Simulation summary

Crystal & Space group & System & experimental value & Theory & Remark & Result \\
\hline
ordered RuP$_{0.5}$As$_{0.5}$ & Pmn2$_{1}$ & - & - & SevenNet-0 (machine-learned potential) & - & shear modulus (Hill average) 36.71 GPa; Young's modulus (Hill average) 101.6 GPa \\
PbCd2Zn3Se6 & Cm & - & - & PBE & - & lattice constant a 15.38 Å; lattice constant b 4.217 Å; lattice constant c 10.71 Å; density 5.648 g/cm³; mean distance to the nearest neighbour 2.557 Å; β of the conventional cell 111.0 ° \\
wurtzite boron phosphide(11$\bar{2}$0) & - & 4.7 Å film & BP (F-43m): smallest direct gap 4.25 eV (film, photo- and electroreflectance) & LDA & doubtful: the gap is so narrow that the bands may be crossed or inverted & calculated smallest direct gap 0.599 eV \\
Ti$_{2}$NCl & P$\bar{6}$m2 & - & - & PET-OMAD-S (machine-learned potential) & - & bulk modulus 141 GPa \\
ordered In$_{0.375}$Ga$_{0.25}$Al$_{0.375}$N & Pm & - & - & LDA & - & calculated widest gap near the Fermi level 1.132 eV; calculated gap between filled and empty levels 1.132 eV \\
ordered Mg$_{0.5}$Zn$_{0.5}$O(11$\bar{2}$0) & P3m1 & 4.9 Å film & - & PBEsol & - & ionization potential 5.74 eV \\
reidite (zirconium silicate) & - & (001)-oriented surface, 8.0 Å film & - & rigid-ion Morse (force field) & - & surface energy 1.72 J/m² \\
hexagonal molybdenum disilicide(11$\bar{2}$0) & - & 8.4 Å film & - & r2SCAN & - & mean distance to the nearest neighbour 2.516 Å; distance between the film's outermost nuclei 6.859 Å; shortest distance between two atoms 2.475 Å \\
alpha-cristobalite silica(001) & P4$_{1}$2$_{1}$2 & 8.8 Å film & bulk SiO2 (amorphous, fused silica): band gap 9.0 eV (298 K) & MS2 & - & calculated band gap 3.99 eV \\
SiHfO4 & P4/nbm & - & SiHfO4 (hafnon (zircon structure), I41/amd): formation enthalpy -2050.6 kJ/mol (298 K, drop solution calorimetry) & PBEsol & - & energy of formation -3.21 eV per atom \\
tungsten aluminum nitride W$_{2}$AlN & P6$_{3}$/mmc & (10$\bar{1}$0)-oriented surface, 12.3 Å film & - & PBE & - & surface energy 2.10 J/m² \\
scandium indium oxide ScInO$_{3}$ & R$\bar{3}$ & (0001)-oriented surface, 19.1 Å film & - & r2SCAN & - & electron affinity 2.88 eV \\